{"compound": "BaMg₂S₃", "space_group": "Immm", "method": "r2SCAN, of the electrons alone, at long wavelengths", "birefringence magnitude": 0.059, "index of refraction (n)": 2.153}
{"compound": "KTa₂Se₄", "space_group": "Pm", "method": "r2SCAN+rVV10", "largest site-resolved magnetic moment [μ_B]": 0.19, "magnetisation μ0M [T]": 0.00, "absolute spin polarisation at the Fermi level [%]": 0.00, "FM stabilisation energy against the most favourable competing order [meV per magnetic atom]": -7}
{"compound": "ZrSnTe₄", "space_group": "Cmc2₁", "method": "r2SCAN+rVV10", "lattice thermal conductivity along the a axis at 300 K from the Boltzmann transport equation with r2SCAN [W m⁻¹ K⁻¹]": 5.95, "lattice thermal cond. κ_latt ∥ b (T = 300 K, r2SCAN, Boltzmann eq.) [W m⁻¹ K⁻¹]": 0.83, "κL along c at 300 K (r2SCAN-BTE) [W m⁻¹ K⁻¹]": 2.00, "κ-weighted median phonon MFP (r2SCAN, BTE, 300 K) [nm]": 45.8, "fractional four-phonon contribution to the inverse lifetime of heat-carrying phonons at 300 K from Boltzmann transport theory at the r2SCAN level [%]": 5.5, "r2SCAN Boltzmann-transport lattice thermal conductivity κl along the best-conducting direction at 300 K [W m⁻¹ K⁻¹]": 5.95}
{"compound": "CaCu5-type LaNi₅(11-21) surface", "method": "r²SCAN", "surface energy γ [J m-2]": 1.8}
{"compound": "Li₃Nb₄VO₁₂", "space_group": "P1", "method": "r2SCAN, from the optical spectrum", "Drude plasma energy ħω_p [eV]": 1.12}
{"compound": "Ti3Ta2C4", "space_group": "C2/m", "method": "r²SCAN", "net magnetic moment μ [μ_B/atom]": 0.0}
{"compound": "Na₂Ni₃O₅", "space_group": "P-1", "method": "r2SCAN+U", "K0 [GPa]": 115}
{"compound": "CaF₂", "space_group": "Fm-3m", "method": "r²SCAN", "volume per atom [Å^3/atom]": 13, "experiment": "volume 13.59 Å³/atom (298 K, diffraction)"}
{"compound": "L10 MnPd", "method": "PBEsol, quasi-harmonic to first order", "average linear thermal expansion coefficient at 300 K (PBEsol) [×10⁻⁶ K⁻¹]": 10.67, "linear thermal expansivity α averaged from 300 K to 1000 K using the PBEsol functional [×10⁻⁶ K⁻¹]": 11.1, "average Grüneisen parameter at 300 K (PBEsol)": 1.81, "PBEsol thermal pressure coefficient at 300 K [MPa/K]": 5.13}
{"compound": "Ge3Si", "space_group": "P-4m2", "method": "r²SCAN", "lattice thermal conductivity along the a axis at 300 K from the Boltzmann transport equation with r2SCAN [W m⁻¹ K⁻¹]": 58.14, "lattice thermal cond. κ_latt ∥ b (T = 300 K, r2SCAN, Boltzmann eq.) [W m⁻¹ K⁻¹]": 58.14, "κL along c at 300 K (r2SCAN-BTE) [W m⁻¹ K⁻¹]": 48.33, "κ-weighted median phonon MFP (r2SCAN, BTE, 300 K) [nm]": 438.0, "κL (avg., isotopically pure, 300 K, r2SCAN-BTE) [W m⁻¹ K⁻¹]": 64.08, "fractional four-phonon contribution to the inverse lifetime of heat-carrying phonons at 300 K from Boltzmann transport theory at the r2SCAN level [%]": 7.0}
{"compound": "HfGeS", "space_group": "P4/nmm", "method": "the Boltzmann equation for a metal (r2SCAN, scaled by Ziman's formula, with PBEsol's spin-orbit correction)", "phonon contribution to the resistivity at 77 K from Ziman's formula with the r2SCAN functional and any spin-orbit coupling (SOC) correction [μΩ cm]": 3.41}
{"compound": "CaBi₂(010) surface", "space_group": "Cmcm", "method": "r2SCAN+rVV10", "work function [eV]": 3.6}